- tetragonal rutile tin dioxide, uniaxial [001] strain of +0.8%: PBE+D3(BJ) volume 12.4 Å³/atom; vs measured: unstrained SnO2 (P42/mnm): volume = 11.91 Å³/atom (diffraction)
- MnPd2 (space group Pnma): PBEsol volume 14.2 Å³/atom
- Ga$_{3}$Sb$_{2}$As (space group No. 119): revPBE volume 28.6 Å³/atom
- ScB$_{7}$N$_{8}$ (space group No. 8), uniaxial [010] strain of +1%: PBE+D3(BJ) volume 9.5 Å³/atom
- WMo (space group R3), -3.6% biaxial strain in the (10-10) plane: PBEsol volume 15.3 Å³/atom
- Zr$_{4}$S$_{4}$SeTe$_{3}$ (space group No. 160): PET-MAD-S 1.6 (machine-learned potential) volume 27.9 Å³/atom
- Al$_{3}$Zr$_{2}$NbN$_{6}$ (space group No. 156): MACE-MPA-0 (machine-learned potential) volume 10.3 Å³/atom
- ordered Ta$_{0.5}$Nb$_{0.5}$C (space group No. 156): PET-MAD-S 1.6 (machine-learned potential) volume 11.2 Å³/atom